| Compound | Space group | Theory | Remark | Formation energy from the elements [eV atom⁻¹] | measured |
|---|---|---|---|---|---|
| orthorhombic WRu3N4 (tungsten ruthenium nitride) | Pmm2, no. 25 | mBEEF | doubtful: it includes the strain energy of another functional's geometry | 0.41 | - |
| GaBAl4N6 | Cm | DFT-r2SCAN | - | -1.26 | - |
| Cs4Au2HCl | P2/m | DFT-r2SCAN | - | -0.77 | - |
| monoclinic Ba4Hg2BiAsSb2 | Pm, no. 6 | PET-MAD-S 1.6 (machine-learned potential) | - | -0.97 | - |
| Co5As | Cmmm | MACE-MPA-0 (machine-learned potential) | - | -0.01 | - |
| rhombohedral NiAlO3 (nickel aluminum oxide) | R-3, no. 148 | r2SCAN+rVV10 | - | -2.15 | - |
| cubic MgPb3O4 (magnesium lead oxide) | P-43m, no. 215 | DFT-r2SCAN | - | -1.34 | - |
| monoclinic KAuO2 (potassium gold oxide) | C2/m, no. 12 | DFT-PBEsol | doubtful: two programs disagree under PBEsol | -0.86 | - |
| HgAl2Se2Te2 | C2 | DFT (LDA) | doubtful: it includes the strain energy of another functional's geometry | -0.50 | - |
| orthorhombic intermetallic VPt2 | Cmcm, no. 63 | SevenNet-0 (machine-learned potential) | - | -0.56 | VPt2 (Immm): formation enthalpy = -111.6 kJ/mol (direct synthesis calorimetry at 1473 K) |
| Ta2NbSiC4 | P3m1 | MACE-MPA-0 (machine-learned potential) | - | -0.01 | - |
| rhombohedral MgCdZn5Se7 (magnesium cadmium zinc selenide) | R3m, no. 160 | MACE-MPA-0 (machine-learned potential) | - | -0.77 | - |